Calculated properties

- Bi2CdS4 (Fd-3m): r2SCAN meta-GGA mean atomic volume 27.0 Å³ per atom
- RbOH (rubidium hydroxide) (Cmc2_1): r2SCAN meta-GGA high-frequency dielectric constant ε∞ (r2SCAN) 2.51
- NaSc4Se5 (Immm): r2SCAN+rVV10 magnetic moment 0.00 μ_B/atom
- ordered SnBr0.5Cl1.5 (P2_1/m): r2SCAN+rVV10 calculated density 4.36 g/cm3, cohesive energy of the solid 3.18 eV/atom
- K2In2Al3F13 (P-1): HSE06 hybrid DFT calculated electronic band gap 3.13 eV
- inverse perovskite Dy3InN: a learned potential, at 300 K with vibrations, on a structure that the potential relaxed and DFT didn't vibrationally corrected equilibrium volume at 300 K (machine learning interatomic potential) 21.80 Å³ per atom [lab value: volume 21.92 Å³/atom (diffraction)]
- CsNaCdSe2 (I-4m2): r2SCAN+rVV10 calculated density 4.72 g/cm3, energy relative to competing phases -4 meV/atom, cohesive energy of the solid 2.89 eV/atom
- Cs2AgBiI6 (cesium silver bismuth iodide) (I4/m): r2SCAN+rVV10 frequency of the softest optical mode at the Brillouin-zone center 24 cm-1, top of the phonon spectrum at Γ with the LO–TO correction applied 140 cm-1
- AcPdBi (P63mc): r2SCAN meta-GGA calculated density 10.43 g/cm3, cohesive energy of the solid 4.33 eV/atom, DOS at EF 0.077 per eV per atom
- CsSn2I4Br (I4/mcm): r2SCAN+rVV10 mean atomic volume 38.6 Å³ per atom
- Li2CaPt2 (I4/mmm): r2SCAN meta-GGA mean atomic volume 18.1 Å³ per atom
- Ti2TaRu3 (P-3m1): DFT (PBEsol) mean atomic volume 14.6 Å³ per atom